Calculated properties

compound	symmetry	functional	remark	net spin moment [μB/atom]	measured
CsNaPb2Se3	P-1, #2	r²SCAN+rVV10	-	0.00	-
ScAg2In	Fm-3m	DFT (r2SCAN)	-	0.00	-
NaAl4As3Te2	Amm2, #38	HSEsol	-	0.00	-
NiCN2	Pnnm, #58	DFT (r2SCAN)	-	0.00	-
demicheleite-(Cl) (BiSCl)	-	r²SCAN+rVV10	-	0.00	-
Cs2CuBi	Cmcm, #63	DFT (r2SCAN)	-	0.00	-
RbPbBr3	Pna21, #33	r²SCAN+rVV10	-	0.00	-
BaMn2P2	I4/mmm	DFT (r2SCAN)	-	0.00	-
FeOCl	Cm, #8	r²SCAN+U	the magnetic order is undecided	0.33	-
ScCo2Sb	Fm-3m	DFT (PBE)	-	0.50	-
K2Hg3O4	C2/m, #12	DFT (r2SCAN)	-	0.00	-
CsZn4P3	P4/mmm	DFT (r2SCAN)	-	0.00	-
KOH·2H2O	Amm2, #38	r²SCAN+rVV10	-	0.00	-
EuCu4As2	R-3m, #166	r²SCAN+rVV10	-	0.98	-
inverse spinel MgIn2O4	Imma, #74	DFT (r2SCAN)	-	0.00	-
Na2TeO3	Cmc21	DFT (r2SCAN)	-	0.00	-
Cu2SiSe3	Cc, #9	r²SCAN+D3	-	0.00	-
Gd(OH)3	Cmcm, #63	r²SCAN+rVV10	-	0.00	Gd(OH)3 (P63/m): saturation moment per atom 0.9986 μB (powder, in a saturating field, 2 K, SQUID magnetisation)
LiRaF3	P4/nmm, #129	r²SCAN0	-	0.00	-
Cr2F9	P1	r²SCAN+U	the magnetic order is undecided	0.27	-
VAuAl	P63/mmc, #194	DFT (r2SCAN)	-	0.00	-
Nb5Bi4	I4/m, #87	DFT (r2SCAN)	-	0.00	-
EuIrGaSn	C2/m, #12	DFT-LDA	-	1.71	-
Rb2Nb2O5S	P4mm	r²SCAN+rVV10	-	0.00	-